Computed values

compound; space group; case; observed; method; computed band gap [eV]
ZnMnAsO; P4/nmm; spins up-down-up-down; -; HSE06 hybrid DFT; 0.00
orthorhombic cadmium titanate; Pnma; -0.8% [001] uniaxial strain; unstrained CdTiO3 (Pnma): band gap = 2.8 eV (powder, diffuse reflectance); HSE06 hybrid DFT; 3.71
YAlO3; Pnma; +1% biaxial strain in the (001) plane, other dimensions held; -; HSE06 hybrid DFT; 7.46
CaPtPd2; P4/mmm; -; -; HSE06 hybrid DFT; 0.00
Zn3STe2; P3m1; +1% uniaxial strain along [1-100]; -; GLLB-SC; 0.75
Ba₃OS₂; P-3m1; P-3m1 configuration, 17% heteroatomic pairs; -; r²SCAN0; 3.93
CrCoY₂O₆; R-3; -; -; HSE06 hybrid DFT; 3.27
HfZr3O8; P1; +1.5% biaxial strain in the (001) plane, other dimensions held; -; HSE06@PBE; 5.77
K2NiF4-type dicalcium silicate; I4/mmm; -; -; DFT (PBEsol); 4.26
LaAlTeSe; Pm; -0.75% uniaxial strain along [010]; -; HSE06 hybrid DFT; 0.69
Cr₂B₃; Cmcm; -0.5% [010] uniaxial strain; -; BEEF-vdW; 0.00
MnCdNi2; I4/mmm; on the lattice of MnCdAl2; -; PBEsol+DMFT; 0.00